First-principles data

TaCoAgAl (F-43m), on the lattice of TaRuAgAl
functional: r²SCAN
magnetic moment: 0.18 μB/atom

scandium rhodium silver boride Sc<sub>2</sub>Rh<sub>4</sub>Ag<sub>2</sub>B (I4/mmm, #139)
functional: r²SCAN
density: 9.048 g/cm³
mean distance to the nearest neighbour: 2.249 Å
lattice constant a: 5.817 Å
lattice constant c: 7.898 Å
mean distance from the Ag site to its first shell of neighbours: 2.153 Å

Cu-Pt-Ni compound CuPt<sub>4</sub>Ni<sub>3</sub> (I4/mmm, #139)
functional: WC
density of states within about 0.2 eV of the Fermi level: 1.317 states/eV per atom
spin polarisation near the Fermi level: -30.81 %
largest spin moment on one atom: 0.743 μB

NiAs-type TiS
functional: MS-PBEl
volume: 14.9 Å³/atom
experimental value: volume = 15.18 Å³/atom (diffraction)

Nb2Mo2Cr6CoNi (P2/m)
functional: r²SCAN+rVV10
volume: 12.9 Å³/atom

indium magnesium antimonide InMgSb (R3m, #160), -3.6% (0001) biaxial strain, out-of-plane dimension fixed
functional: rMS-RPBEl
density of states within about 0.2 eV of the Fermi level: 0.315 states/eV per atom

iron germanide Fe<sub>5</sub>Ge<sub>2</sub> (Ibam, #72), +2% (001) biaxial strain, out-of-plane dimension fixed
functional: SevenNet-0 (machine-learned potential)
energy relative to the unstrained cell: 8.609 meV/atom
mean in-plane stress, positive in tension: 5.323 GPa

MgY2Ni4Si3 (P-4m2), +1.5% biaxial strain in the (110) plane, other dimensions held
functional: LDA
density of states within about 0.2 eV of the Fermi level: 0.679 states/eV per atom

BaCuPTe4 (I-4)
functional: SevenNet-l3i5 (machine-learned potential)
formation energy: -0.46 eV/atom

ZnSbAs (P3m1), -3% biaxial strain in the (0001) plane
functional: PET-OMAD-S (machine-learned potential)
energy relative to the unstrained cell: 10.91 meV/atom
mean in-plane stress, positive in tension: -2.783 GPa

bismuth indium iron oxide BiIn<sub>2</sub>FeO<sub>6</sub> (R3, #146)
functional: HSE06
remark: not the ground state
elastic constant C44: 58.33 GPa
largest spin moment on one atom: 4.169 μB
Poisson's ratio (Hill average): 0.344
longitudinal speed of sound in a polycrystal: 5.696 km/s
transverse speed of sound in a polycrystal: 2.776 km/s
elastic Debye temperature: 396.1 K

yttrium osmium germanide YOs<sub>2</sub>Ge<sub>2</sub> (I4/mmm, #139)
functional: MGGAC
density of states within about 0.2 eV of the Fermi level: 0.634 states/eV per atom

C<sub>5</sub>H<sub>12</sub>O<sub>4</sub> (I-4, #82)
functional: LDA
electron effective mass: 0.86 m_e

ZrTiSe<sub>2</sub>Te<sub>2</sub> (P-3m1, #164)
functional: r²SCAN+rVV10
volume: 26.8 Å³/atom

Ti-Co-Cu compound Ti<sub>2</sub>Co<sub>3</sub>Cu (R-3m, #166)
functional: PBEsol
density of states within about 0.2 eV of the Fermi level: 1.417 states/eV per atom
spin polarisation near the Fermi level: -31.09 %
shear modulus (Hill average): 91.37 GPa
Young's modulus (Hill average): 236.7 GPa
elastic constant C11: 344.2 GPa
elastic constant C12: 147.9 GPa

BeZn<sub>2</sub>Se<sub>2</sub>Te (P3m1, #156), (10-10) in-plane biaxial strain of +1.5%
functional: PBEsol
theoretical smallest direct gap: 0.513 eV